Calculations on tetragonal PbSi$_{2}$C$_{3}$ (I-4m2) with PBEsol yield a calculated band gap of 1.0 eV.

With PBE+D3(BJ), we obtain for trigonal V$_{2}$S$_{2}$SeTe (P3m1) (on the lattice of Mo2S2SeTe) a calculated band gap of 0.0 eV.

Calculations on monoclinic In$_{3}$GaP$_{4}$ (Cm) (-0.5% uniaxial strain along [001]) with LDA yield a calculated band gap of 0.5 eV. Experiment gives In0.75Ga0.25P (P63mc) a band gap of 1.6 eV (nanostructure, 10 K, photoluminescence assigned to band-to-band emission).

Calculations on rhombohedral AlVGe$_{2}$ (R3m) (at 10 GPa) with LDA yield a calculated band gap of 0.0 eV.

Calculations on orthorhombic InI (Cmcm) (+0.8% uniaxial strain along [010]) with HSE06@PBE yield a calculated band gap of 1.7 eV.

With rVV10, we obtain for rhombohedral Sn$_{4}$C$_{3}$Ge (R3m) a calculated band gap of 0.0 eV.

Calculations on monoclinic Ti$_{4}$Ta$_{3}$VC$_{8}$ (C2/m) with r2SCAN yield a calculated band gap of 0.0 eV.

With PBEsol, we obtain for trigonal Hf$_{5}$NbN$_{6}$ (P-3m1) (+1% biaxial strain in the (0001) plane) a calculated band gap of 0.0 eV.

Calculations on orthorhombic MgZnO$_{2}$ (Pmn2$_{1}$) (+1.6% biaxial strain in the (001) plane, other dimensions held) with r2SCAN yield a calculated band gap of 2.2 eV. In experiments on Mg0.5Zn0.5O (alloy), the band gap is 4.5 eV (film, metastable solid solution).

With WC, we obtain for SiSn (Imm2) (+1.2% biaxial strain in the (001) plane) a calculated band gap of 0.0 eV.

Calculations on InAlGa₂P₄ (Cm, No. 8) with PBE0@PBE yield a calculated band gap of 2.6 eV.

With HSE06, we obtain for tetragonal Pb$_{2}$HfTiO$_{6}$ (P4/mmm) a calculated band gap of 2.8 eV.

Calculations on trigonal WMo$_{2}$O$_{6}$ (P3m1) with PBE yield a calculated band gap of 0.4 eV.

With PBE0, we obtain for trigonal GeSi$_{3}$ (P3m1) a calculated band gap of 1.7 eV.

With PBE0@PBE, we obtain for orthorhombic SnSi$_{2}$ (Imm2) a calculated band gap of 1.4 eV.

With PW91, we obtain for hexagonal MoB$_{2}$ (P6$_{3}$/mmc) (at 16 GPa) a calculated band gap of 0.0 eV. Experiment gives MoB2 (phase not stated) at ambient pressure a band gap of 0 eV (a metal, no gap).